Simulation summary

When tetragonal NdCuGa3 (I4mm) is calculated with HSE12, the magnetic moment per atom is 0.62 Bohr magnetons per atom. We ran GGA-PBEsol on ZrO2 (P42/nmc) and found that its lowest zone-centre optic mode frequency (negative when imaginary) is 117.4 1/cm, its mean high-frequency relative permittivity is 5.594, its orientationally averaged refractive index in the long-wavelength limit is 2.365 and its birefringence Δn (ne − no) is -0.128. In the lab, it shows an electronic permittivity of 4.9 (tetragonal, average over directions). In the lab, ZrO2 (baddeleyite, P21/c) shows a size of the birefringence of 0.07 (greatest minus least index). In the lab, ZrO2 (tetragonal, P42/nmc) shows a refractive index of 2.05 (film, visible region, approximate). When triclinic Au4AlGa3O8 (P1) is calculated with MACE-MPA-0 (machine-learned potential) (remark: doubtful: it relaxed to a cell whose proportions differ from the given one's by over 8%), the mean atomic volume is 16.5 Å3/atom. We ran HSE06+BSE on γ-TeO2 (P212121) (-2% uniaxial strain along [001]) and found that its median optical transition energy is 6.183 eV. We ran HSE on rhombohedral Ti2Se3 (R-3m) (uniaxial strain ε = -1% along [11-20]) and found that its DOS within ~0.2 eV of EF is 0.482 states/eV per atom. When cubic Cd6Si2NF (Fm-3m) is calculated with PET-MAD-S 1.6 (machine-learned potential), the mean atomic volume is 19.3 Å3/atom. When monoclinic InGaPAs (Cm) (uniaxial strain ε = +1% along [001]) is calculated with r²SCAN, the strain energy is 0.765 meV/atom and the σ (uniaxial, tension positive) is 1.028 GPa. We ran SevenNet-0 (machine-learned potential) on tetragonal Sc2FeAg (P4/mmm) and found that its C44 is 4.23 GPa and its Poisson's ratio (Hill) is 0.423. We ran HSE on FrNa2Ag3Sb2 (R-3m) and found that its formation energy is -0.35 eV atom⁻¹. When monoclinic Ti4Co2AgIn4 (P2/m) (biaxial ε∥ = +2.4%, (001) plane) is calculated with r²SCAN (remark: doubtful: the average over energy may be far from the value at the Fermi level itself, and can even change the other way), the DOS within ~0.4 eV of EF is 0.652 states/eV per atom. We ran HSE on trigonal NbCr3Al2C2 (P3m1) (biaxial ε∥ = -2%, (0001) plane) (remark: doubtful: the average over energy may be far from the value at the Fermi level itself, and can even change the other way) and found that its DOS within ~0.2 eV of EF is 0.322 states/eV per atom. We ran optB86b-vdW on cubic ScIr2Ga (Fm-3m) and found that its bulk modulus B is 206 GPa. When LaPt4Si (Cmmm) is calculated with r²SCAN, the DOS within ~0.2 eV of EF is 0.416 states/eV per atom. We ran r²SCAN on tetragonal Cu2CrGeSe4 (I-42m) and found that its magnetic moment per atom is 0.50 Bohr magnetons per atom. We ran r2SCAN+rVV10 on GaCoF6 (R-3) and found that its magnetic moment per atom is 0.50 Bohr magnetons per atom. We ran PET-MAD-S 1.6 (machine-learned potential) on monoclinic VWGe4 (C2/m) (biaxial ε∥ = -1.6%, (100) plane) and found that its strain energy is 8.188 meV/atom and its ⟨σ∥⟩ (tension positive) is -5.724 GPa. We ran BEEF-vdW on orthorhombic V3BC3 (Imm2) and found that its mean atomic volume is 8.0 Å3/atom. When rhombohedral BaCoZnAl (R3m) (biaxial ε∥ = +3%, (11-20) plane) is calculated with CHGNet 0.3.0 (machine-learned potential), the mean atomic volume is 24.0 Å3/atom. When MoIr2Co (Ama2) (+1% uniaxial strain along [100]) is calculated with GGA-PBEsol, the magnetic moment per atom is 0.03 Bohr magnetons per atom. We ran HSE12s on Ti4NbW3Cu4 (P-1) (at 5 GPa) and found that its calculated bandgap energy is 0.00 eV. When rhombohedral Ba6Ni5O15 (R32) is calculated with GGA-PBEsol, the magnetic moment per atom is 0.08 Bohr magnetons per atom. We ran GGA-PBEsol on CeIrGe3 (I4mm) and found that its DOS within ~0.2 eV of EF is 1.813 states/eV per atom, its degree of spin polarisation around EF is 69.56 % and its maximum local spin moment is 0.543 μB. When it is measured, the ordered moment is 0.62 μB (for Ce, 1.5 K, powder neutron diffraction). We ran GGA-PBEsol on orthorhombic Au5Al (Pmmn) and found that its mean atomic volume is 16.6 Å3/atom. When rhombohedral Sc3Ga2Al2N7 (R3m) (uniaxial strain ε = -1.2% along [11-20]) is calculated with PET-OMat-S+D3(BJ) (machine-learned potential), the mean atomic volume is 9.8 Å3/atom.